With HSE06+D3(BJ)-ATM, we obtain for orthorhombic tridymite (silicon dioxide) [C222_1] a calculated bandgap energy of 7.4 eV. When SiO2 (quartz, P3121) is measured, the band gap is 9.0 eV (approximate).
With r2SCAN, we obtain for CoPd [C2/m] (+1% biaxial strain in the (100) plane) a calculated bandgap energy of 0.0 eV. As measured, unstrained Pd0.5Co0.5 (alloy) has a band gap of 0 eV (metallic, no gap).
With WC, we obtain for B2 AgCd a calculated bandgap energy of 0.0 eV. When AgCd (Pm-3m) is measured, the band gap is 0 eV (metallic, no gap).
Calculations on CsCl-type rubidium iodide [Pm-3m] ((001) biaxial strain, ε_∥ = +2%, ε_⊥ = 0) with r2SCAN yield a calculated bandgap energy of 4.0 eV. As measured, unstrained RbI (rocksalt, Fm-3m) has a band gap of 6.1 eV.
With PBE, we obtain for hexagonal Hf2N2S [P6_3/mmc] a calculated bandgap energy of 0.9 eV.
Calculations on InGa4As2Sb3 [I-4m2] (+2.4% biaxial strain in the (001) plane, other dimensions held) with r2SCAN yield a calculated bandgap energy of 0.0 eV.
Calculations on tetragonal Ba3GeO5 [I4/mcm] with HSE06@PBE yield a calculated bandgap energy of 4.4 eV.
With PBEsol+D3(BJ), we obtain for trigonal AlGa2In3Sb6 [P3m1] (P3m1 site ordering, fraction of unlike pairs = 0%) a calculated bandgap energy of 0.0 eV.
With LAK, we obtain for tetragonal Ru2TaTi [P4/mmm] a calculated bandgap energy of 0.0 eV.
With LAK, we obtain for BaPbSn2O6 [Pmm2] (+2% biaxial strain in the (100) plane) a calculated bandgap energy of 1.2 eV.
With PBE, we obtain for monoclinic O5SbTa [P2/m] (biaxially strained by +2.4% in the (001) plane) a calculated bandgap energy of 0.2 eV.
Calculations on cubic barium tin oxide (biaxially strained by +1.5% in the (111) plane) with GW (G₀W₀@PBE) yield a calculated bandgap energy of 1.6 eV. Measurements on unstrained BaSnO3 (perovskite, Pm-3m) find a band gap of 3.1 eV.
With HSE06@PBE, we obtain for Sn3Ge3N8 [P-6] a calculated bandgap energy of 2.0 eV.
With HSE06@PBE, we obtain for trigonal Ge2SbTe5Y [P3m1] (ε_[0001] = +2.4%, uniaxial) a calculated bandgap energy of 0.9 eV.
Calculations on rock-salt lithium chloride [Fm-3m] ((110) biaxial strain, ε_∥ = +2%, ε_⊥ = 0) with GW (G₀W₀@PBE) yield a calculated bandgap energy of 9.0 eV. As measured, unstrained LiCl (rock salt, Fm-3m) has a band gap of 9.4 eV (mostly low-temperature values).
With HSE06, we obtain for magnesia (MgO) a calculated bandgap energy of 6.5 eV. As measured, it has a band gap of 7.7 eV (rock salt).